DFT results

Compound	Space group	Case	Functional	Calculated direct band gap [eV]	experiment
B3 ZnO	-	ε_biax = -1% in the (111) plane	LDA	0.635	unstrained ZnO (zinc blende, F-43m): band gap = 3.27 eV
rock-salt MgS	-	uniaxial [001] strain of +3%	RPBE	3.685	-
Bi2O2Se	I4/mmm	+2.25% biaxial strain in the (001) plane	PBE+D4	1.168	-
löllingite (FeAs2)	-	at a pressure of 5 GPa	HSE06	1.640	-
InScN2	P-4m2, #115	at the lattice parameters of InGaN2	GW (G0W0@PBE)	3.211	-
alpha-B	R-3m	at 7.5 GPa	PBE+D3	1.621	B (amorphous): smallest direct gap = 2.08 eV (298 K, onset of direct absorption, tentative assignment, 0.37 um film, optical absorption)
Au2S	Pn-3m, #224	at a pressure of 2 GPa	rSCAN	2.334	-
YAlN2	P3m1, #156	ε_biax = +3% in the (0001) plane	GW (G0W0@PBE)	2.701	-
NaCl-type SrSe	-	applied [001]–[110] shear of +4.5%	LDA	2.380	unstrained SrSe (NaCl type, Fm-3m): smallest direct gap = 4.47 eV (single crystal, 2 K, direct gap at X point)
c-BAs	-	at a pressure of 4 GPa	PBE	3.281	BAs (zinc blende, F-43m) at ambient pressure: smallest direct gap = 4.12 eV (300 K, spectroscopic ellipsometry)
ZnSe	-	at a pressure of 1 GPa	PBE	1.434	ZnSe (F-43m) at ambient pressure: band gap = 2.7 eV (bulk)
SiSn	P63mc, #186	ε_biax = +0.75% in the (0001) plane	TASK	0.705	-